A lead dopant on a copper site (Pb$_{\mathrm{Cu}}$) in CuGaO$_{4}$Si (space group No. 9) (1 out of 6) was studied in DFT (PBE), where its ΔE$_{sub}$ equals -0.04 eV.
A sulfur dopant on a nitrogen site (S$_{\mathrm{N}}$) in CNTi$_{2}$ (space group No. 166) (1 out of 7) was studied in DFT (r2SCAN), where its ΔE$_{sub}$ equals 2.33 eV.
Within DFT (LDA), nickel diantimonide (010) (space group No. 58) (15.7 Å thin film) (remark: doubtful: it includes the strain energy of another functional's geometry) is found to have a surface energy γ of 1.03 J/m^2.
When bulk ZnTiO3 (R-3) is measured, the band gap is 3.06 eV. Within DFT (LDA), ilmenite-type zinc metatitanate (0001) (space group No. 148) (4.6 Å thin film) is found to have a calculated electronic band gap of 2.83 eV.
An isolated sheet of monoclinic indium monoselenide (3 ML) was studied in r2SCAN+D3(BJ), where its avg. NN distance r$_{NN}$ equals 2.667 Å and its vertical height h between the lowest and highest atoms equals 12.69 Å.
The (11-20) surface of In2PSb (space group P3m1) (8.7 Å film) was studied in DFT (LDA), where its avg. NN distance r$_{NN}$ equals 2.572 Å, its vertical distance between the film's topmost and bottommost nuclei equals 7.573 Å and its separation of the closest pair of atoms equals 2.481 Å.
Within r2SCAN+D3(BJ), an arsenic dopant on a selenium site (As$_{\mathrm{Se}}$) in 1T-titanium diselenide (with 12.5% arsenic) is found to have a DOS within ~0.4 eV of E$_{F}$ of 0.264 states/eV per atom.
Experiment gives GaP (zinc-blende, F-43m) a surface energy of 1.9 J/m² ((110) face). Within DFT (r2SCAN), wurtzite gallium(III) phosphide (10$\bar{1}$0) (6.7 Å thin film) (remark: doubtful: it includes the strain energy of another functional's geometry) is found to have a surface energy γ of 0.76 J/m^2.
BeCdHg$_{2}$Se$_{4}$Te$_{4}$Zn$_{4}$ (space group No. 42) was studied in DFT (PBEsol) (remark: doubtful), where its hole eff. mass (directional harmonic avg.) equals 0.124 m0.
Within DFT (PBE), ordered Ga$_{0.75}$Al$_{0.25}$As$_{0.5}$Sb$_{0.5}$ (space group No. 25) is found to have a calculated E$_{gap}$ (HOMO-LUMO) of 0.000 eV.
Within DFT (PBE), a (110) surface slab of aluminium phosphide (about 8 Å thick, with antimony in place of the outermost phosphorus) is found to have an avg. NN distance r$_{NN}$ of 2.413 Å, a vertical height h between the lowest and highest atoms of 7.109 Å and a nearest-neighbour distance from a substitution site to the rest of the slab of 2.582 Å.
zincblende Sn$_{0.5}$Ge$_{0.5}$ was studied in GFN1-xTB (tight binding), where its bulk modulus B$_{0}$ equals 65 GPa.
Cu3Al2 (space group C2/m) was studied in DFT (PBEsol), where its DOS within ~0.2 eV of E$_{F}$ equals 0.200 states/eV per atom.
Within PET-MAD-S 1.6 (machine-learned potential), LaOSbZn (100) (space group No. 129) (6.4 Å thin film) is found to have a surface energy γ of 0.81 J/m^2.
Within PET-MAD-S 1.6 (machine-learned potential), ordered Sn$_{0.125}$Si$_{0.375}$Ge$_{0.5}$ (space group No. 215) is found to have a V/N of 23.1 Å3/atom.
Measurements on bulk Cu2GeS3 (Cc) find a band gap of 1.65 eV (powder, 295 K, quantum-efficiency edge). monoclinic copper germanium sulfide (010) (5.6 Å thin film) was studied in HSEsol, where its calculated electronic band gap equals 0.72 eV.
Within PET-OMat-S (machine-learned potential), a neutral vacancy on the molybdenum sublattice (V$_{\mathrm{Mo}}$) in MoNbS$_{2}$Se$_{2}$ (space group No. 187) (relative to the pure elements, supercell of 24 atoms) (remark: doubtful: it includes the strain energy of another functional's geometry) is found to have an E$_{form}$ of 4.94 eV.
Within DFT (PBEsol), an iron dopant on an iridium site (Fe$_{\mathrm{Ir}}$) in IrSiTa (space group No. 62) (1 out of 8) is found to have an a-axis length of 6.342 Å, a b-axis lattice constant of 3.772 Å, a cell parameter along the c axis of 7.220 Å, an avg. dopant–NN distance (4 neighbors) of 2.328 Å and a ΔV$_{atom}$/V$_{atom}$ of -1.215 %.
Within DFT (PBE), an oxygen dopant on a nitrogen site (O$_{\mathrm{N}}$) (site 2 of 2) in N$_{3}$NbTa$_{5}$ (space group No. 8) (1 out of 9) is found to have a ΔE$_{sub}$ of -0.29 eV.
Within DFT (PBE), GeNNa (11$\bar{2}$0) (space group No. 186) (9.3 Å thin film) is found to have a surface energy γ of 0.67 J/m^2.
Within DFT (PBE), ordered Sc$_{0.5}$Al$_{0.5}$N (space group No. 123) is found to have a V/N of 10.2 Å3/atom.
Within DFT (PBEsol), neutral nitrogen in an interstitial position (N$_{\mathrm{i}}$) in manganese(II) selenide (space group No. 12) (+2% biaxial strain in the (11$\bar{2}$0) plane, 36-atom supercell) (remark: doubtful) is found to have a net spin magnetisation per cell of 0.333 μ_B and a largest atomic spin magnetic moment of 4.085 μ_B.
Within r2SCAN+D4, an isolated sheet of γ-gallium(II) selenide (1 ML) is found to have a ΔE$_{f}$ of -0.64 eV per atom.
A substitutional gold dopant (Au$_{\mathrm{Cu}}$) in hcp copper (1 out of 36) was studied in DFT (PBEsol), where its a-axis length equals 2.526 Å, its cell parameter along the c axis equals 4.179 Å, its avg. dopant–NN distance (12 neighbors) equals 2.588 Å and its ΔV$_{atom}$/V$_{atom}$ equals 1.615 %.
Within DFT (PBEsol), ScTaRuFe (space group P4mm) is found to have a lowest optical phonon frequency at Γ (imaginary shown as negative) of 113.4 cm⁻¹.
Within DFT (PBEsol), alpha-PbO2-type germanium oxide is found to have an a-axis length of 4.333 Å, a b-axis lattice constant of 5.354 Å and a cell parameter along the c axis of 4.805 Å.
Within rSCAN, O$_{8}$Ru$_{3}$W (space group No. 10) (remark: doubtful: it includes the strain energy of another functional's geometry) is found to have a ΔE$_{f}$ of -1.46 eV per atom.
Neutral antisite phosphorus on the germanium sublattice (P$_{\mathrm{Ge}}$) in chalcopyrite-type ZGP (relative to the pure elements, supercell of 32 atoms) was studied in DFT (PBE), where its E$_{form}$ equals 1.29 eV.
As measured, Nb5Sb4 (I4/m) has a volume of 21.02 Å³/atom (diffraction). Nb$_{5}$Sb$_{4}$ (space group No. 87) was studied in DFT (PBE), where its V/N equals 21.5 Å3/atom.
Within optB88-vdW, BiSeTeTl (11$\bar{2}$0) (space group No. 160) (4.4 Å thin film) is found to have an EA of 3.61 eV.
Within DFT (r2SCAN), Ga5N2As3 (space group Cm) is found to have an a-axis length of 6.271 Å, a b-axis lattice constant of 18.79 Å and a cell parameter along the c axis of 3.683 Å.
InN$_{4}$Sc$_{2}$Y (100) (space group No. 119) (11.5 Å thin film) was studied in DFT (PBEsol), where its EA equals 2.77 eV.